Calculated properties

compound  symmetry  system  theory  theoretical direct band gap [eV]  measured
Mg1 O2 Zn1  P3m1  +3% (11-20) biaxial strain  revPBE+D3(BJ)  1.676  Mg1 O2 Zn1 (alloy, P63mc): band gap 4.5 eV (film)
Hf1 O8 Zr3  C2/m  -  HSEsol  5.201  -